DFT results

Formula; Symmetry; Theory; Mean atomic volume [Å^3/atom]; experiment
TmBi2O4Br; P4/mmm; MACE-MPA-0 (machine-learned potential); 17.5; volume = 16.95 Å³/atom (diffraction)
KMgRhH6; F-43m, #216; r2SCAN; 10.4; -